Ba2SrNa (F-43m) | LAK | V/N 58.2 Å³/atom
RuIr2Ag (P3m1) | HSE06 | Debye temperature from elastic constants 321.3 K
AlBP2 (P-4m2), at 12 GPa | WC | calculated band gap Eg 0.27 eV
AgCu5 (P4/mmm), -1.5% uniaxial strain along [110] | r2SCAN | softest optical mode frequency at q = 0 (negative if unstable) 75.58 cm^-1
TlPbGaBr6 (P3) | PBEsol (remark: doubtful) | hole effective mass mh* harmonically averaged over directions 1.440 m_e
ordered Cd0.25Hg0.75TlCl (I-42m) | vdW-DF3-opt1 | density of states N(E) averaged over approximately EF ± 0.4 eV 0.087 states/eV per atom
ordered In1.5Al0.5S3 (Cm) | LDA | V/N 21.5 Å³/atom
TiSSe (P6_3mc), on the lattice of SnSSe | r²SCAN+D3(BJ) | mean NN distance 2.526 Å | mean bond length between the Ti site and its 6 nearest neighbours 2.553 Å
Re2Al (I4/mmm) | BLYP | density of states N(E) averaged over approximately EF ± 0.2 eV 0.504 states/eV per atom
Sc4Au3 (R-3m) | r²SCAN+SOC | V/N 21.2 Å³/atom
La6MoSe12 (R-3) | PET-OMAD-S (machine-learned potential) (remark: without LO-TO splitting) | ω_max(Γ) 208 cm^-1
OsAl2 (I4/mmm) | r2SCAN | softest optical mode frequency at q = 0 (negative if unstable) 257.7 cm^-1 | mean phonon thermal conductivity κph at a temperature of 300 K 23.75 W/m·K | in-plane (⊥ c) lattice thermal conductivity at 300 K 23.90 W/m·K | c-axis component of the lattice thermal conductivity tensor at 300 K 23.45 W/m·K | average κL at 300 K (isotopically pure) 24.16 W/m·K
SrCdO2 (R-3m) | mBJ (remark: doubtful) | hole effective mass mh* harmonically averaged over directions 1.150 m_e
Nd2BiO2 (I4/mmm) | PBEsol (remark: doubtful) | unit cell dimension c 13.64 Å [experiment: c = 13.67 Å (powder)]
Mg2ZnHgS4 (P-42m) | PET-OMat-S (machine-learned potential) | formation energy per atom -0.93 eV per atom
B2 PdAl (Pm-3m), -1.2% biaxial strain in the (001) plane | LDA | calculated band gap Eg 0.00 eV